DFT results

At the PET-MAD-S 1.6 (machine-learned potential) level, trigonal TaNbCN in #156 shows a C44 of 66.12 GPa, a ν (Hill average) of 0.367, a polycrystalline longitudinal sound velocity of 5.810 km/s, a polycrystalline transverse sound velocity of 2.664 km/s and a Debye temperature from elastic wave velocities of 374.3 K.

At the r2SCAN meta-GGA level, orthorhombic ordered Mg$_{0.25}$Cd$_{0.25}$Zn$_{0.5}$O in #25 (-1% biaxial strain in the (100) plane) (remark: doubtful) shows a hole effective mass (harmonic mean over directions) of 0.765 m_0.

At the GGA-PBE level, orthorhombic TaNb$_{5}$P$_{6}$ (tantalum niobium phosphide) in #25 shows a calculated energy band gap of 0.00 eV.

At the rev-vdW-DF2 level, Li4Tl2CSe in R-3m shows a calculated energy band gap of 0.00 eV.

At the GGA-PBE level, cubic LiBaTiH$_{6}$ (lithium barium titanium hydride) in #216 shows an enthalpy of formation of -0.19 eV/atom.

At the MACE-MPA-0+D3(BJ) (machine-learned potential) level, cubic BN (remark: without LO-TO splitting) shows a maximum zone-center phonon frequency (no LO-TO splitting) of 981 cm-1. In the lab, it shows a highest zone-centre phonon of 1054 cm⁻¹.

At the Vashishta (force field) level, beta-cristobalite SiO2 in I-42d (at 2.5 GPa) shows a volume per atom of 13.3 Å³/atom. Measurements on SiO2 (P3221) at ambient pressure find a volume of 12.56 Å³/atom (298 K, diffraction).

At the PET-OMAD-S (machine-learned potential) level, hexagonal MgCo$_{6}$Ge$_{6}$ (magnesium cobalt germanide) in #191 (+3.6% uniaxial strain along [11-20]) shows a volume per atom of 12.9 Å³/atom. As measured, unstrained MgCo6Ge6 (P6/mmm) has a volume of 13.27 Å³/atom (diffraction).

According to GGA-PBEsol, orthorhombic Li$_{2}$Pt$_{5}$Zn$_{5}$ intermetallic in #35 (-0.5% biaxial strain in the (001) plane) has a length of lattice vector a of 5.312 Å, a lattice parameter b of 8.456 Å, a unit cell dimension c of 8.721 Å, a mass per unit volume of 11.16 g cm⁻³, a mean NN distance of 2.547 Å and a minimum first-shell coordination distance d$_{min}$ of Pt of 2.501 Å.

At the GGA-PBEsol level, tetragonal ordered Hf$_{0.5}$Ti$_{0.5}$N in #123 (+1% biaxial strain in the (100) plane) shows a volume per atom of 10.6 Å³/atom.

At the GFN1-xTB (tight binding) level, InGa2P2As in Imm2 shows a bulk modulus K of 68 GPa.

According to GGA-PBE, rhombohedral CoNi$_{2}$Cu intermetallic in #160 (+1.2% uniaxial strain along [11-20]) has an average transverse strain of -0.350 %.